1. PtTe3 [P4/mmm]: DFT (r2SCAN) volume 26.0 Å³ per atom
2. RbNaCa2AsSb [No. 99]: DFT-PBEsol energy of formation -0.76 eV per atom
3. CsK2TlCl4 [No. 10], biaxial ε∥ = +1.6%, (001) plane: HISS calculated smallest direct gap 5.577 eV, energy relative to the unstrained cell 1.191 meV/atom, mean in-plane stress, positive in tension 0.341 GPa
4. MoPt2Ag [P4/mmm]: OFR2 volume 15.4 Å³ per atom
5. WRuCoNi [No. 47], biaxial ε∥ = +3%, (001) plane: DFT (r2SCAN) lowest optical phonon at the zone centre (negative if imaginary) 109.3 cm⁻¹
6. aluminum antimonide (AlSb) [No. 194], under biaxial strain of +2% in the (0001) plane, other dimensions fixed: DFT (r2SCAN) (remark: without LO-TO splitting) top optical phonon 290 cm⁻¹ [expt.: unstrained AlSb (F-43m): highest zone-centre phonon 319 cm⁻¹ (infrared reststrahlen reflectivity)]
7. PbScO2F [No. 11]: DFT-PBEsol bulk modulus 45 GPa
8. Ir5Pt [No. 65], under biaxial strain of +2% in the (001) plane, other dimensions fixed: DFT-PBEsol lowest optical phonon at the zone centre (negative if imaginary) 93.33 cm⁻¹
9. MgCdZn2O4 [No. 119], biaxial ε∥ = +2%, (001) plane: MACE-MPA-0 (machine-learned potential) volume 11.3 Å³ per atom
10. CdHg2Be2Te5 [No. 160]: PET-OMAD-S (machine-learned potential) energy of formation -0.18 eV per atom
11. AlB2-type hafnium diboride, uniaxial [1-100] strain of +2%: rSCAN volume 10.0 Å³ per atom [expt.: unstrained HfB2 (P6/mmm): volume 9.90 Å³/atom (diffraction)]
12. YbMn2Sb2 [P-3m1]: DFT-PBEsol (remark: doubtful) volume 23.2 Å³ per atom [expt.: volume 26.35 Å³/atom (diffraction)]
13. Mg5CdZn4Sn2 [No. 139], biaxial ε∥ = +1.6%, (001) plane: PET-OMat-S (machine-learned potential) volume 20.4 Å³ per atom
14. Zn6S3Se2Te [P3m1]: HISS calculated band gap 1.66 eV
15. Cd3HgS2Te2 [No. 160]: DFT (r2SCAN) (remark: without LO-TO splitting) top optical phonon 275 cm⁻¹
16. TiSeHI [R3m]: rVV10 volume 19.3 Å³ per atom
17. WC-type VN [P-6m2]: DFT (r2SCAN) elastic constant C33 957.8 GPa, elastic constant C44 282.9 GPa, highest zone-centre vibration of the computed cell 684.5 cm⁻¹, Poisson's ratio (Hill average) 0.191, longitudinal speed of sound in a polycrystal 10.71 km/s, transverse speed of sound in a polycrystal 6.619 km/s [expt.: VN (Fm-3m): Poisson's ratio 0.256 (film, VRH average of measured elastic constants)]
18. Nb2CoIr [No. 123]: RPA@r2SCAN energy of mixing from NbIr and NbCo in the P4/mmm structure 3.958 meV/atom
19. strontium zinc oxide (SrZnO2) [No. 166], biaxial ε∥ = -1.2%, (0001) plane: PBEsol+D3(BJ) energy relative to the unstrained cell 1.753 meV/atom, mean in-plane stress, positive in tension -1.157 GPa
20. Ga5AlSb6 [P3m1]: PET-OMAD-S+D3(BJ) (machine-learned potential) volume 27.6 Å³ per atom
21. CuAu2AsSe4 [No. 121]: DFT-PBEsol elastic Debye temperature 151.2 K
22. Ta3AlB8 [No. 191]: OFR2 volume 9.0 Å³ per atom
23. WNi2 [No. 63]: DFT (r2SCAN) lowest optical phonon at the zone centre (negative if imaginary) 125.6 cm⁻¹
24. La4Pt4SbP3 [No. 44], lattice parameters set to La4Pt4SbAs3 values: DFT-PBEsol calculated band gap 0.00 eV
25. In2AlAsSb2 [I-4m2], +1.5% biaxial strain in the (001) plane: DFT (LDA) calculated band gap 0.00 eV
26. Li2GaO2F [P-3m1]: DFT-PBEsol volume 8.6 Å³ per atom
27. CsKBr2 [No. 166], P = 1 GPa: DFT-PBEsol lowest optical phonon at the zone centre (negative if imaginary) 68.14 cm⁻¹
28. Ti3MoSi2 [Cmmm]: hybrid DFT (HSE06) energy of formation -0.60 eV per atom
29. Na2CdZrO4 [No. 82]: DFT (r2SCAN) volume 16.1 Å³ per atom
30. Sc2SeS [R-3m]: HISS density of states within about 0.2 eV of the Fermi level 0.350 states/eV per atom, mean Fermi velocity 5.000 10⁵ m/s
31. Cs2BaMnBr6 [No. 164]: hybrid DFT (HSE06) volume 43.3 Å³ per atom
32. ruthenium dioxide (RuO2) [No. 136], biaxial ε∥ = -1.5%, (001) plane: GFN1-xTB (tight binding) lowest optical phonon at the zone centre (negative if imaginary) 154.3 cm⁻¹